According to DFT-PBEsol, the (100) surface of tetragonal NbNaKOF$_5$ (P4/nmm) (film thickness 8.9 Å) has a conduction band minimum below the vacuum level of 3.79 eV.
At the DFT-r2SCAN level, the (110) surface of orthorhombic SnGe$_2$ (Imma) (H-capped slab of thickness 11.9 Å) shows a conduction band minimum below the vacuum level of 3.68 eV.
According to WC, the (100) surface of tetragonal Cd$_3$Mg$_2$S$_5$ (I$\bar{4}$m2) (film thickness 6.1 Å) has a conduction band minimum below the vacuum level of 3.58 eV.
At the DFT-HSE06 level, the (110) surface of Y2CuO4 (Cmce) (9.8 Å film) shows a conduction band minimum below the vacuum level of 4.32 eV.
At the HSE06@PBE level, a sheet of ε-InSe (P-6m2) (2 layers) shows a conduction band minimum below the vacuum level of 4.31 eV. In the lab, InSe (layered, R3m) shows an electron affinity of 4.45 eV (few layers).
According to r2SCAN+rVV10, the (010) surface of monoclinic W$_2$SrO$_6$ (C2/m) (film thickness 4.4 Å) has a conduction band minimum below the vacuum level of 3.61 eV.
At the DFT-r2SCAN level, the (001) surface of scheelite VHoO$_4$ (film thickness 5.5 Å) shows a conduction band minimum below the vacuum level of 4.75 eV.
At the DFT-r2SCAN level, the (11$\bar{2}$0) surface of trigonal Mg$_5$CaP$_4$ (P$\bar{3}$m1) (film thickness 4.2 Å) shows a conduction band minimum below the vacuum level of 2.81 eV.
According to DFT-HSE06, the neutral V$_{S}$ defect (next to 1 Ti and 2 Zr) in a sheet of TiZr$_3$S$_8$ (cell size N$_{atoms}$ = 36) (remark: doubtful) has a conduction band minimum below the vacuum level of 4.97 eV.
According to DFT-PBEsol, the (010) surface of Cd3ZnS3Se (Cm) (8.1 Å film) has a conduction band minimum below the vacuum level of 4.14 eV.
At the DFT-r2SCAN level, the (101) surface of trirutile Li$_2$GeF$_6$ (film thickness 8.1 Å) shows a conduction band minimum below the vacuum level of 1.90 eV.
At the DFT-HSE06 level, a film, in (100) orientation, of Zn$_2$BeTe$_3$ (~8 Å thick ({110} of the parent cubic lattice), outermost Te replaced by Se) shows a conduction band minimum below the vacuum level of 3.25 eV.
At the mTASK level, the (110) surface of orthorhombic In$_3$As$_2$Sb (Cmc2$_1$) (film thickness 8.6 Å) shows a conduction band minimum below the vacuum level of 3.21 eV.
At the optB86b-vdW+SOC level, a sheet of CuSO4 (P21/m) (1 layer) (remark: not the ground state) shows a conduction band minimum below the vacuum level of 6.93 eV.
According to DFT-HSE06, the (001) surface of B-Ta$_2$O$_5$ (C2/c) (film thickness 8.0 Å) has a conduction band minimum below the vacuum level of 5.08 eV. When Ta2O5 (phase not stated) is measured, the electron affinity is 3.3 eV.
At the DFT-HSE06 level, the (110) surface of Ga2Si2O7 (C2/m) (9.7 Å film) shows a conduction band minimum below the vacuum level of 4.08 eV.
According to HSEsol, the (001) surface of CaPb4S5 (Immm) (10.4 Å film) has a conduction band minimum below the vacuum level of 3.55 eV.
According to DFT-r2SCAN, the (010) surface of monoclinic NaPSe$_3$ (C2/m) (film thickness 11.5 Å) has a conduction band minimum below the vacuum level of 3.26 eV.
According to DFT (LDA), the (001) surface of In2O3 (C2/m) (6.6 Å film) has a conduction band minimum below the vacuum level of 6.15 eV. Experiment gives In2O3 (Ia-3) an electron affinity of 4.5 eV.
According to DFT-HSE06, the (11$\bar{2}$0) surface of trigonal AlIrBaO$_6$ (P312) (film thickness 10.1 Å) has a conduction band minimum below the vacuum level of 5.62 eV.
According to DFT-r2SCAN, the (100) surface of orthorhombic HgCdOSe (Pca2$_1$) (film thickness 13.4 Å) has a conduction band minimum below the vacuum level of 5.07 eV.
At the DFT-HSE06 level, the (001) surface of orthorhombic Ba$_2$Si (Pnma) (film thickness 14.9 Å) shows a conduction band minimum below the vacuum level of 1.77 eV.
At the DFT (LDA) level, the (100) surface of tetragonal Cd$_5$Se$_4$Te (I$\bar{4}$) (film thickness 14.6 Å) shows a conduction band minimum below the vacuum level of 5.11 eV.
At the DFT-PBEsol level, the (101) surface of tetragonal Cs$_2$GeCl$_4$Br$_2$ (I4/mmm) (film thickness 11.9 Å) shows a conduction band minimum below the vacuum level of 4.53 eV.
At the DFT-HSE06 level, the (110) surface of orthorhombic Al$_2$Se$_3$ (Imm2) (film thickness 7.3 Å) shows a conduction band minimum below the vacuum level of 3.49 eV.
At the DFT-r2SCAN level, the (100) surface of orthorhombic TiCaN$_2$ (Pmmn) (film thickness 9.0 Å) shows a conduction band minimum below the vacuum level of 2.15 eV.
According to DFT-r2SCAN, the (100) surface of orthorhombic SnMgN$_2$ (Pna2$_1$) (film thickness 5.9 Å) has a conduction band minimum below the vacuum level of 4.29 eV.
According to DFT-r2SCAN, the (001) surface of triclinic Ba$_2$PN$_3$ (P$\bar{1}$) (film thickness 12.5 Å) has a conduction band minimum below the vacuum level of 1.08 eV.
According to HISS+SOC, the (010) surface of Ga2AlAs3 (Cc) (3.5 Å film) has a conduction band minimum below the vacuum level of 3.04 eV.
At the DFT-PBEsol level, the (110) surface of wurtzite-derived Mg2SbN3 (Cmc21) (5.1 Å film) shows a conduction band minimum below the vacuum level of 4.43 eV.
At the GAM level, the (11$\bar{2}$0) surface of hexagonal SnZnBa (P6$_3$/mmc) (film thickness 4.6 Å) shows a conduction band minimum below the vacuum level of 2.67 eV.
According to DFT-HSE06, the (010) surface of Ga3N2P (Cmc21) (8.8 Å film) has a conduction band minimum below the vacuum level of 3.44 eV.